Calculated properties

NiZrF6 (Fm-3m), +0.75% biaxial strain in the (001) plane
functional: GGA-PBEsol
lowest optical phonon at the zone centre (negative if imaginary): 29.67 cm⁻¹

hexagonal TaHfCSb (No. 187)
functional: PET-OMat-S (machine-learned potential)
formation energy: -0.55 eV/atom

rhombohedral SnGeSb2Se5 (No. 160)
functional: rVV10
elastic constant C44: 8.82 GPa
Poisson's ratio (Hill average): 0.336

monoclinic HgS (No. 5)
functional: PET-OMat-S+D3(BJ) (machine-learned potential)
volume: 23.7 Å³/atom
measured: HgS (F-43m): volume 25.05 Å³/atom (diffraction)

tetragonal ZnBeSe2 (No. 122)
functional: PBEsol+D3(BJ)
remark: doubtful: it includes the strain energy of another functional's geometry
formation energy: -0.67 eV/atom

monoclinic Ca2Sr3BaO6 (No. 12)
functional: r2SCAN meta-GGA
remark: doubtful: the cell and its end members may not have kept one structure
energy of mixing from SrCaO2 and BaSrO2 in the P4/mmm structure: 2.875 meV/atom

hexagonal YHBrI (No. 186), uniaxially strained by +2% along [0001]
functional: r2SCAN+D3(BJ)
energy relative to the unstrained cell: 0.767 meV/atom
uniaxial stress, positive in tension: 0.472 GPa

trigonal V6CN2 (No. 149)
functional: GGA-PBEsol
volume: 10.3 Å³/atom

AuGaO2 (R-3m)
functional: GGA-PBEsol
density of states within about 0.2 eV of the Fermi level: 0.087 states/eV per atom
shear modulus (Hill average): 58.65 GPa
Young's modulus (Hill average): 158.2 GPa
elastic constant C11: 255.4 GPa
elastic constant C12: 102.8 GPa
elastic constant C13: 114.0 GPa

SnSe (R-3m)
functional: HSE06 hybrid DFT
calculated smallest direct gap: 0.242 eV
measured: SnSe (orthorhombic (GeS-type, Pnma)): smallest direct gap 1.07 eV (single crystal, 20 K, photoreflectance)

orthorhombic GaInS2 (No. 31)
functional: r2SCAN meta-GGA
formation energy: -0.71 eV/atom

tetragonal InY3 (No. 123)
functional: DFT-LDA
formation energy: -0.29 eV/atom

orthorhombic MnP (No. 63)
functional: SevenNet-l3i5 (machine-learned potential)
remark: doubtful: it relaxed to a cell whose proportions differ from the given one's by over 8%
volume: 11.6 Å³/atom
measured: MnP (Pnma): volume 12.34 Å³/atom (diffraction)

YScIn2N4 (Pmm2), -2% uniaxial strain along [001]
functional: DD-RSH-CAM
calculated smallest direct gap: 2.783 eV

trigonal Zn2MgS2Se (No. 156)
functional: GGA-PBEsol
elastic Debye temperature: 308.9 K

monoclinic NbZr5 (No. 12)
functional: r2SCAN meta-GGA
density of states within about 0.2 eV of the Fermi level: 1.457 states/eV per atom

Ta5Nb (P4/mmm)
functional: MACE-MPA-0 (machine-learned potential)
volume: 18.3 Å³/atom

Ga2AlP2As (I-4m2), -2.25% biaxial strain in the (001) plane
functional: GGA-PBEsol
energy relative to the unstrained cell: 9.299 meV/atom
mean in-plane stress, positive in tension: -3.097 GPa

InP (P42/mnm)
functional: PET-OMAD-S (machine-learned potential)
energy relative to the zinc blende structure: 70.32 meV/atom

orthorhombic SnSr2O4 (No. 55), constrained to the Ca2SnO4 lattice
functional: HSE06 hybrid DFT
calculated smallest direct gap: 4.828 eV
measured: unstrained SnSr2O4 (Cmce): optical gap 4.6 eV (roughly, at an unstated temperature, by optical absorption)

MgFeGa (I4mm)
functional: HISS
remark: not the ground state; doubtful: it relaxed to a cell whose proportions differ from the given one's by over 8%
bulk modulus: 55 GPa

tetragonal K2GeCl6 (No. 87), under +3% shear between [100] and [001]
functional: GGA-PBEsol
lowest optical phonon at the zone centre (negative if imaginary): 27.17 cm⁻¹
mean electronic relative permittivity: 3.058
long-wavelength refractive index (mean over directions): 1.749

orthorhombic Al2Ga3P3Sb2 (No. 44), biaxially strained by -2% in the (001) plane
functional: r2SCAN meta-GGA
volume: 23.0 Å³/atom

tetragonal CdLaAsO (No. 129)
functional: DFT-LDA
calculated smallest direct gap: 0.946 eV